Simulation summary

[GLLB-SC] CdCl2 (cadmium chloride) (R-3m, rhombohedral): computed band-gap energy = 5.9 eV; vs experiment: band gap 6.4 eV (single crystal, near-normal-incidence reflectance)
[HSEsol] wurtzite boron phosphide, (10-10) facet, t_film = 13.9 Å: computed band-gap energy = 1.2 eV; vs experiment: bulk BP (zinc blende, F-43m): band gap 2.0 eV
[GGA-PBEsol] Mo2WTe6, two-dimensional crystal: computed band-gap energy = 1.2 eV
[HSE06@PBE] ZrNBr (Pmmn), sheet, 2 layers: computed band-gap energy = 3.1 eV
[vdW-DF-C09] AuBiAsCl (R3m, rhombohedral): computed band-gap energy = 0.0 eV
[GGA-PBE] CoCu2 (I4/mmm, tetragonal), (001) facet, t_film = 5.6 Å: computed band-gap energy = 0.0 eV
[optB86b-vdW] chalcopyrite zinc germanium phosphide (I-42d, tetragonal), (110) facet, t_film = 9.7 Å: computed band-gap energy = 0.8 eV; vs experiment: bulk ZnGeP2 (chalcopyrite, I-42d): band gap 2.2 eV (298 K)
[r²SCAN] Ta2Mo2CN (I-4m2), (100) surface, 6.5 Å film: computed band-gap energy = 0.0 eV
[optB88-vdW] Ba3Al3Si2Ge (R32): computed band-gap energy = 0.0 eV
[optB88-vdW] WHfSe4 (Cm, monoclinic), two-dimensional crystal, 2 layers thick: computed band-gap energy = 0.0 eV
[DFT-LDA] stishovite (silica), (001) facet, t_film = 4.0 Å: computed band-gap energy = 1.9 eV; vs experiment: bulk SiO2 (P42/mnm): optical gap 8.75 eV (single crystal, 290 K, optical absorption threshold)
[GGA-PBE] Ge3Si (R3m, rhombohedral), (11-20) facet, H-terminated 9.9 Å slab: computed band-gap energy = 1.1 eV